{"compound": "Co2PtNiSi2", "space_group": "P-4m2", "method": "HISS", "V/N [A^3/atom]": 12.4}
{"compound": "Zr2Zn", "space_group": "C2/m, No. 12", "system": "lattice fixed to that of Zr2Au", "method": "DFT-r2SCAN", "average nearest-neighbor distance ⟨dNN⟩ [Å]": 2.921, "mean bond length between the Zn site and its 12 nearest neighbours [Å]": 3.080}
{"compound": "Rb2SnCl6 (rubidium hexachlorostannate)", "space_group": "P-3m1, No. 164", "method": "GW (G0W0@HSE06)", "calculated lowest direct bandgap [eV]": 5.676, "experimental value": "Rb2SnCl6 (Fm-3m): optical gap 4.42 eV (powder, diffuse reflectance)"}
{"compound": "MgCu2SiTe4", "space_group": "I-42m, No. 121", "method": "OFR2", "calculated lowest direct bandgap [eV]": 0.882}
{"compound": "Y2VAsO8", "space_group": "I-4m2, No. 119", "method": "DFT (LDA)", "average electron effective mass [mₑ]": 2.06}
{"compound": "Na2Cu2SnTe4", "space_group": "C2/m, No. 12", "method": "DFT-PBEsol", "lowest q = 0 optical phonon frequency ν_opt (minus sign if imaginary) [cm^-1]": 32.65}
{"compound": "Al7P2Bi3Sb2", "space_group": "R3m, No. 160", "method": "DFT-r2SCAN", "remark": "without LO-TO splitting", "maximum zone-center phonon frequency (no LO-TO splitting) [cm^-1]": 426}
{"compound": "D022-Mn3Ga", "space_group": "I4/mmm", "method": "MACE-MPA-0 (machine-learned potential)", "lowest q = 0 optical phonon frequency ν_opt (minus sign if imaginary) [cm^-1]": 124.7}